Calculated properties

At the BEEF-vdW level, Mg3Pd4Al2 (P-3m1) shows a volume of 16.1 Å³ per atom.

At the LDA level, ScZnPO (P4/nmm) (on the lattice of YZnPO) shows a calculated smallest direct gap of 0.628 eV.

At the vdW-DF3-opt2 level, PdCd2 (P-3m1) shows a calculated band gap of 0.00 eV.

At the PBEsol level, Ag3Cu (P4/mmm) shows a density of states within about 0.2 eV of the Fermi level of 0.274 states/eV per atom, a shear modulus (Hill average) of 38.28 GPa, a Young's modulus (Hill average) of 104.4 GPa, an elastic constant C11 of 192.9 GPa, an elastic constant C12 of 78.08 GPa and an elastic constant C13 of 114.4 GPa.

At the OFR2 level, MgYScAl (F-43m) shows a volume of 22.3 Å³ per atom.

At the PET-MAD-S 1.6 (machine-learned potential) level, NaIrTe2 (R3m) shows an elastic constant C44 of 5.26 GPa and a Poisson's ratio (Hill average) of 0.368.

According to PBEsol, ZnAl2O4 (Cmcm) has a formation energy of -2.53 eV per atom. In experiments on ZnAl2O4 (cubic, Fd-3m), the formation enthalpy is -2071.1 kJ/mol (298 K).

According to BEEF-vdW, Ag2AlY3 (P4/mmm) has a density of states within about 0.4 eV of the Fermi level of 0.812 states/eV per atom.

According to DD-RSH-CAM, Cl4Rb3Tl (I4/mmm) has a calculated smallest direct gap of 6.546 eV.

At the r2SCAN+rVV10+SOC level, PbSnS2 (R-3m) shows a volume of 25.0 Å³ per atom.

According to r2SCAN, fergusonite lanthanum niobate has a density of 5.853 g/cm³, a mean distance to the nearest neighbour of 1.973 Å, a lattice constant a of 7.399 Å, a lattice constant b of 11.56 Å, a lattice constant c of 5.240 Å and a β of the conventional cell of 131.5 °. Measurements on it find a density of 5.906 g/cm³ (monoclinic, powder, X-ray density, XRD unit cell) and a = 7.358, b = 11.538, c = 5.213 Å (single crystal, single-crystal X-ray diffraction, on the paper's own axes).

At the SevenNet-0 (machine-learned potential) level, Ir2PtZr (Cmmm) shows a volume of 16.1 Å³ per atom.

At the MACE-MPA-0 (machine-learned potential) level, Mo3TaTi2 (P3m1) shows a bulk modulus of 197 GPa.

According to MACE-MPA-0 (machine-learned potential), Ge2HfSi4Ta2 (C222) has a shear modulus (Hill average) of 119.2 GPa, a Young's modulus (Hill average) of 296.8 GPa, a Poisson's ratio (Hill average) of 0.244, a longitudinal speed of sound in a polycrystal of 6.094 km/s, a transverse speed of sound in a polycrystal of 3.544 km/s and an elastic Debye temperature of 469.4 K.

At the r2SCAN level, Au4O3 (I41/amd) shows a density of states within about 0.4 eV of the Fermi level of 0.331 states/eV per atom.

At the PBEsol level, TaAuNi2 (I4/mmm) shows a volume of 13.6 Å³ per atom.

According to PET-OMAD-S (machine-learned potential), CdHgSeTe (I212121) has a volume of 31.4 Å³ per atom.

According to PET-OMat-S (machine-learned potential), B2 MnPd (Pm-3m) (+2% biaxial strain in the (110) plane) (remark: not the ground state) has a volume of 15.5 Å³ per atom. Experimentally, unstrained MnPd (Pm-3m) has a volume of 15.63 Å³/atom (diffraction).

According to PET-OMat-S (machine-learned potential), 4H-Ge (P63/mmc) (-1.6% uniaxial strain along [11-20]) has a lowest optical phonon at the zone centre (negative if imaginary) of 46.69 cm⁻¹.

At the r2SCAN level, LaInSe3 (Pnma) (on the lattice of LaLuSe3) shows a lowest optical phonon at the zone centre (negative if imaginary) of 23.20 cm⁻¹, a mean electronic relative permittivity of 9.068 and a long-wavelength refractive index (mean over directions) of 3.011.

At the HSE06 level, BeCuAgGeTe4 (I-4) shows a transverse speed of sound in a polycrystal of 2.012 km/s and an elastic Debye temperature of 222.3 K.

At the PET-OMAD-S (machine-learned potential) level, Rh4Bi4Se3S (R3) (+1.6% uniaxial strain along [11-20], other dimensions held) shows a lowest optical phonon at the zone centre (negative if imaginary) of 69.49 cm⁻¹.

According to PBEsol0, Ge3PbSe2Te2 (Cm) has a calculated band gap of 1.31 eV.

According to r2SCAN, AsCsGe (P3m1) has a hole mass (harmonic mean over directions) of 0.250 m_e.